Calculated properties

Within G₀W₀@r²SCAN, plus r²SCAN's shift by spin-orbit coupling, Cs2Hg6S7 (space group P4_2nm, #102) (structure relaxed with r2SCAN+rVV10) is found to have a calculated band gap of 1.72 eV. Experimentally, it has a band gap of 1.64 eV (direct). Mg2Cu (space group Fddd, #70) was studied in r²SCAN+rVV10, where its volume equals 17.6 Å3/atom. In experiments on Mg2Cu (Fddd), the volume is 18.22 Å³/atom (diffraction). Within BLYP, 3C-silicon carbide (space group F-43m, #216) (remark: of the electrons alone, at long wavelengths) is found to have a refractive index n of 2.60 and a Δn of 0.000. In the lab, it shows a refractive index of 2.65 (cubic, at 589 nm). In the lab, SiC (α (4H or 6H)) shows a size of the birefringence of 0.043 (single crystal, at 589 nm). Within r²SCAN-L, rock-salt silver(I) chloride (space group Fm-3m, #225) is found to have a volume of 21.6 Å3/atom. Measurements on AgCl (Fm-3m) find a volume of 21.33 Å³/atom (diffraction). ceria (cerium dioxide) (space group Fm-3m, #225) was studied in HSEsol, where its effective isotropic shear modulus μ equals 90.4 GPa, its polycrystalline Young's modulus E equals 239 GPa, its ν_iso equals 0.320, its elastic tensor component C11 equals 419 GPa, its elastic tensor component C12 equals 122 GPa and its elastic tensor component C13 equals 122 GPa. As measured, CeO2 (Fm-3m) has a shear modulus of 82.7 GPa (cubic fluorite, ceramic, ultrasonic shear sound speed and XRD density), a Young's modulus of 200 GPa (ceramic, 297 K), a Poisson's ratio of 0.3 (fluorite, 298 K), a C11 of 403 GPa (fluorite, single crystal, 298 K) and a C12 of 105 GPa (fluorite, single crystal, 298 K). antiperovskite MgNi3C was studied in HSEsol, where its a-axis length equals 3.745 Å. In experiments on it, a = 3.811 Å (cubic antiperovskite). Within optB88-vdW, under hydrostatic pressure, FeOCl (space group Pmmn) is found to have a B0 of 30 GPa. Measurements on it find a bulk modulus of 45 GPa (FeOCl type, 6 K, XRD equation of state). Within PBEsol, Cs2ZnGe3Te8 (space group P2_12_12_1, #19) is found to have a volume of 34.9 Å3/atom. Measurements on it find a volume of 35.86 Å³/atom (293 K, diffraction).